DFT results

Calculations on Li3LaCSe in P3m1 with HSE06@PBE (remark: doubtful: the step to a band edge, which was taken from another method's bands, may not hold here) yield a calculated band gap of 2.53 eV.
Calculations on FeMnO₃ in No. 161 with DFT (r2SCAN) (remark: not the ground state) yield a calculated band gap of 0.00 eV.
Calculations on a (11-20)-oriented surface of Al₂GaSb₃ in No. 156 (film thickness 8.7 Å) with DFT (PBEsol) yield a calculated band gap of 0.61 eV.
With DFT (PBE), we obtain for LiNa₃S₆ in No. 8 a calculated band gap of 1.21 eV.
With DFT (PBE), we obtain for a (100)-oriented surface of Pt₃Ge₂ in No. 63 (film thickness 5.3 Å) a calculated band gap of 0.00 eV.
Calculations on the (11-20) surface of AsP in R3m (12.7 Å film) with revTPSS (remark: doubtful: the gap is so narrow that the bands may be crossed or inverted) yield a calculated band gap of 0.12 eV. As measured, bulk P0.5As0.5 (alloy, Cmce) has a band gap of 0.26 eV (absorption edge from polarised infrared reflection).
Calculations on a (11-20) film of LiPd (about 10 Å thick, with Zn for the outermost Li) with DFT (PBE) yield a calculated band gap of 0.00 eV.
With HSE06@PBE, we obtain for Cd2YBiO4Br2 in Pm a calculated band gap of 3.94 eV.
Calculations on a (11-20)-oriented surface of CaBaF₄ in No. 166 (film thickness 6.2 Å) with PW91 yield a calculated band gap of 5.24 eV.
Calculations on a (100)-oriented surface of AlIn₂NAs₂ in No. 44 (film thickness 7.7 Å) with DFT (r2SCAN) yield a calculated band gap of 0.35 eV.
Calculations on a (11-20)-oriented surface of greenockite (CdS) (film thickness 10.3 Å) with DFT (LDA) yield a calculated band gap of 1.67 eV. Experiment gives bulk CdS (P63mc) a band gap of 2.42 eV (bulk).
Calculations on a two-dimensional crystal of BiSb₅Te₉ in No. 8 (1 monolayer) with PBE+D3(BJ) yield a calculated band gap of 0.77 eV.
With DFT (r2SCAN), we obtain for a (110)-oriented surface of zinc blende InP in No. 216 (film thickness 10.4 Å) a calculated band gap of 1.32 eV. Measurements on bulk InP (F-43m) find a band gap of 1.41 eV.
Calculations on SnSSe in No. 186 with DFT (LDA) yield a calculated band gap of 0.36 eV. Experimentally, SnSSe (alloy, P-3m1) has a band gap of 1.59 eV (nanostructure, diffuse reflectance).
With HSE06@PBE, we obtain for 2H beta-GaSe a calculated band gap of 1.56 eV. Measurements on GaSe (P63/mmc) find a band gap of 2.09 eV (hexagonal).
Calculations on Al₆PN₅ in No. 8 with DFT (PBE) yield a calculated band gap of 1.48 eV.